Calculated properties

When GdMoN₄Ti (C2/m, no. 12) is calculated with r2SCAN meta-GGA, the volume is 11.3 Å³/atom. When Cs₂F₆NiPd (R3m, no. 160) is calculated with r²SCAN+U, the energy of formation is -2.38 eV/atom. When S₈Sc₄Tm₃ (P4/mmm, no. 123) is calculated with DFT (PBE), the density is 5.23 g/cm³, the energy above competing phases is 58 meV/atom and the states at Fermi level is 0.39 per eV per atom. We ran r²SCAN+D3 on La2SbI2 (R-3m) and found that its energy of formation is -1.66 eV/atom. When OV (Cmcm, no. 63) is calculated with r²SCAN+U, the largest atomic moment is 2.11 μB, the magnetisation is 0.00 T and the lead of parallel spins over the best other order is -508 meV per magnetic atom. When K₅MnMoO₇ (P1̄, no. 2) is calculated with a learned potential, on a structure that the potential relaxed and DFT didn't, the volume by a learned potential, on a structure that it relaxed and DFT didn't is 18.20 Å³ per atom, the formation energy by a learned potential, on a structure that it relaxed and DFT didn't is -1.929 eV per atom and the energy above rivals by a learned potential, on a structure that it relaxed and DFT didn't is 68 meV per atom. We ran r²SCAN+rVV10 on MnNaP (Pnma, no. 62) and found that its net moment is 0.00 μB/atom. We ran r2SCAN meta-GGA on KLi6AsS2 (R-3m) and found that its density is 2.18 g/cm³, its energy above competing phases is 50 meV/atom and its cohesive energy is 3.07 eV/atom. We ran DFT (PBE) on Li2InIO6 (R3) and found that its density is 5.28 g/cm³, its energy above competing phases is 33 meV/atom and its cohesive energy is 3.73 eV/atom. When B₁₀S₂Zr₇ (P6̄m2, no. 187) is calculated with DFT (PBE), the net moment is 0.00 μB/atom. When Br₆Cs₂MnNa (I4/mmm, no. 139) is calculated with r²SCAN+U, the energy of formation is -1.57 eV/atom. We ran G0W0@r²SCAN on CsN₃ (C2/m, no. 12) and found that its calculated excess of the least direct gap over the band gap by G0W0, before the exciton is 0.18 eV. When Bi2CoFeO6 (P4mm) is calculated with r2SCAN meta-GGA, the energy of formation is -1.36 eV/atom. When B₂Co₃Lu (P6/mmm, no. 191) is calculated with r2SCAN meta-GGA, the shear modulus is 144.8 GPa and the Young's modulus is 357 GPa. We ran G0W0@r²SCAN on AsKO₃ (Pbcm, no. 57) and found that its calculated excess of the least direct gap over the band gap by G0W0, before the exciton is 0.00 eV. When EuS₄SnSr₂ (Cmmm, no. 65) is calculated with r2SCAN meta-GGA, the volume is 26.6 Å³/atom. We ran r²SCAN+rVV10 on AsLiMn₄Te₃ (Pmmn, no. 59) and found that its calculated band gap is 0.00 eV. When F₆KLiTi (P4/nmm, no. 129) (spin-paired calculation) is calculated with r²SCAN+U, the energy of formation is -3.49 eV/atom. When HfMn2Rh3 (P-3m1) is calculated with r2SCAN meta-GGA, the net moment is 1.53 μB/atom. We ran r²SCAN0 on F₆HfMg (P312, no. 149) and found that its energy of formation is -4.09 eV/atom. We ran HSE06 hybrid DFT on Mg₂N₃Ta (C2/m, no. 12) and found that its calculated least direct gap is 2.54 eV. We ran r²SCAN+U on MnO₃Pb (R3̄, no. 148) and found that its volume is 15.8 Å³/atom. We ran r2SCAN meta-GGA on I₃MnRb (Cc, no. 9) and found that its density is 3.63 g/cm³ and its cohesive energy is 2.72 eV/atom. We ran r2SCAN meta-GGA on YCd3 (Cmcm) and found that its volume is 23.3 Å³/atom. When it is measured, the volume is 23.13 Å³/atom (diffraction).